DFT results

At the DFT (PBEsol) level, rhombohedral CaNiO$_3$ (calcium nickel oxide) [No. 167] (remark: without LO-TO splitting) shows a highest phonon wavenumber at q = 0 (without LO–TO splitting) of 638 cm⁻¹.
At the rVV10 level, monoclinic TaMoSe$_4$ (tantalum molybdenum selenide) [No. 6] (remark: without LO-TO splitting) shows a highest phonon wavenumber at q = 0 (without LO–TO splitting) of 284 cm⁻¹.
According to PET-MAD-S 1.6 (machine-learned potential), monoclinic intermetallic AgZn$_4$ [No. 12] (remark: without LO-TO splitting) has a highest phonon wavenumber at q = 0 (without LO–TO splitting) of 178 cm⁻¹.
According to DFT (PBEsol), TiWCu [P4/nmm] (remark: without LO-TO splitting) has a highest phonon wavenumber at q = 0 (without LO–TO splitting) of 286 cm⁻¹.
According to DFT (PBEsol), monoclinic Ti$_4$CuSi$_4$ (titanium copper silicide) [No. 12] (remark: without LO-TO splitting) has a highest phonon wavenumber at q = 0 (without LO–TO splitting) of 472 cm⁻¹.
At the PET-OMat-S+D3(BJ) (machine-learned potential) level, orthorhombic ordered GaSe$_{0.75}$S$_{0.25}$ [No. 26] (remark: without LO-TO splitting) shows a highest phonon wavenumber at q = 0 (without LO–TO splitting) of 317 cm⁻¹. Experiment gives GaSe0.75S0.25 (alloy, P-6m2) a highest zone-centre phonon of 324.9 cm⁻¹ (300 K, Raman scattering).
At the PET-OMAD-S (machine-learned potential) level, Sc5SeS5 [C2/m] (remark: without LO-TO splitting) shows a highest phonon wavenumber at q = 0 (without LO–TO splitting) of 331 cm⁻¹.
At the DFT (PBEsol) level, tetragonal intermetallic CaLa$_4$Ag$_5$ [No. 123] (remark: without LO-TO splitting) shows a highest phonon wavenumber at q = 0 (without LO–TO splitting) of 167 cm⁻¹.
According to DFT (PBEsol), cubic intermetallic HfNbMnCo [No. 216] (remark: without LO-TO splitting) has a highest phonon wavenumber at q = 0 (without LO–TO splitting) of 224 cm⁻¹.
According to DFT (PBEsol), tetragonal intermetallic NbAu$_4$ [No. 139] (remark: without LO-TO splitting) has a highest phonon wavenumber at q = 0 (without LO–TO splitting) of 208 cm⁻¹.
At the DFT (PBEsol) level, monoclinic ordered Ga$_{0.6}$Al$_{0.4}$P$_{0.2}$As$_{0.8}$ [No. 8] (remark: without LO-TO splitting) shows a highest phonon wavenumber at q = 0 (without LO–TO splitting) of 414 cm⁻¹.
According to MACE-MPA-0 (machine-learned potential), trigonal GaPbIO$_6$ [No. 149] (remark: without LO-TO splitting) has a highest phonon wavenumber at q = 0 (without LO–TO splitting) of 646 cm⁻¹.
At the DFT (PBEsol) level, KScRu2O6 [Imm2] (remark: doubtful; without LO-TO splitting) shows a highest phonon wavenumber at q = 0 (without LO–TO splitting) of 761 cm⁻¹.
According to SevenNet-l3i5 (machine-learned potential), hexagonal intermetallic IrCo$_2$ [No. 187] (remark: not the ground state; without LO-TO splitting) has a highest phonon wavenumber at q = 0 (without LO–TO splitting) of 312 cm⁻¹.
According to DFT (PBEsol), hexagonal intermetallic NbIrIn [No. 189] (remark: without LO-TO splitting) has a highest phonon wavenumber at q = 0 (without LO–TO splitting) of 234 cm⁻¹.
At the MACE-MPA-0 (machine-learned potential) level, TiPdAl [P63/mmc] (remark: without LO-TO splitting) shows a highest phonon wavenumber at q = 0 (without LO–TO splitting) of 297 cm⁻¹.